In2SiO5 (space group C2/c) by r2SCAN+rVV10 -> ρ_calc 5.67 g/cm³, energy above the convex hull of competing phases 19 meV/atom, cohesive energy 5.38 eV atom⁻¹
Sr2MnFe3As4 (space group P42/mcm), (001) surface by DFT-r2SCAN -> electron work function 1.3 eV
InAl2BO6 (space group Pnma), H in an interstitial position (H_i) by DFT-r2SCAN -> volume change on inserting one H atom 7.6 Å^3, change in the cell's net magnetic moment due to a single hydrogen interstitial 0.00 μB
SrBe2BO4F (space group P31c) by DFT-HSE06 -> calculated smallest direct gap 8.62 eV, calculated E_g (with SOC) 8.59 eV
ZrW2O8 (zirconium tungsten oxide) (space group P213) by DFT-HSE06 -> mean atomic volume 18 Å3/atom [expt.: volume = 17.44 Å³/atom (diffraction)]
ordered BeSn0.5Si0.5As2 (space group Pc) by r2SCAN+rVV10 -> ρ_calc 4.73 g/cm³, energy above the convex hull of competing phases 21 meV/atom, cohesive energy 3.79 eV atom⁻¹
Nb2PSe2 (space group P63/mmc) by r2SCAN+rVV10, harmonic -> lowest Γ-point optical phonon frequency (r2SCAN, negative if imaginary) 21 cm^-1, r2SCAN maximum zone-center phonon frequency without the nonanalytic correction 354 cm^-1, DFT (r2SCAN) frequency of the lowest-lying period-doubling lattice mode (imaginary taken as negative) 15 cm^-1, softest unstable phonon frequency calculated with the r2SCAN functional (negative, or 0 if there is none) 0 cm^-1, phonon cutoff frequency from r2SCAN 355 cm^-1, first moment of the normalized r2SCAN phonon density of states 208 cm^-1
CuZn7Ge8N16 (space group P1), neutral N vacancy (V_N) by DFT-r2SCAN -> vacancy-induced change in total magnetic moment -1 μB
Sr2Nb2O7 (space group P21) by DFT-HSE06 -> calculated electronic band gap 4.3 eV [expt.: Sr2Nb2O7 (phase not stated): band gap = 3.9 eV (indirect, with tail to 3.4 eV, photoelectrolysis quantum efficiency)]
Co2HgAs2 (cobalt mercury arsenide) (space group I4/mmm) by DFT-r2SCAN -> ΔH_f 0.0 eV atom⁻¹
Hf2ReZn (space group Fm-3m) by DFT-PBEsol -> mean atomic volume 17 Å3/atom
ScGaO3 (space group P63/mmc) by DFT-HSE06 -> calculated smallest direct gap 4.82 eV
Cd3Zn7Al4Se15 (cadmium zinc aluminum selenide) (space group P1) by DFT-r2SCAN -> r2SCAN-calculated ε_inf 6.21
ZnWN2 (zinc tungsten nitride) (space group R3m) by DFT-r2SCAN -> shear modulus of elasticity 125 GPa, modulus of elasticity in tension 326 GPa
Mg6SeS5 (10-1) surface (space group C2/m) by DFT-r2SCAN -> γ_surf 0.5 J m-2
SiPoO4 (space group I41/amd) by DFT-HSE06 -> calculated smallest direct gap 5.80 eV, calculated E_g (with SOC) 4.08 eV